Task: estimate the GW (G0W0@r2SCAN) result for Ac<sub>2</sub>O<sub>2</sub>S in P-3m1.
Answer: theoretical band gap 4.64 eV

When OsO2 (P42/mnm) is measured, the volume is 10.75 Å³/atom (diffraction).
Q: What does DFT (PBEsol) give for OsO2 in P21?
A: The atomic volume is 10.3 Å3/atom.

Q: What does DFT (PBE) give for SrLiN<sub>3</sub> in C2/m?
A: The theoretical band gap is 0.00 eV.

Task: estimate the DFT (PBE) result for InAuEu in Pnma.
Answer: highest magnetic moment on any atom 6.78 μ_B, saturation magnetization 1.07 T, magnitude of the spin polarisation P at the Fermi energy 39 % and energy of the lowest non-ferromagnetic order relative to the ferromagnetic state 2 meV per magnetic atom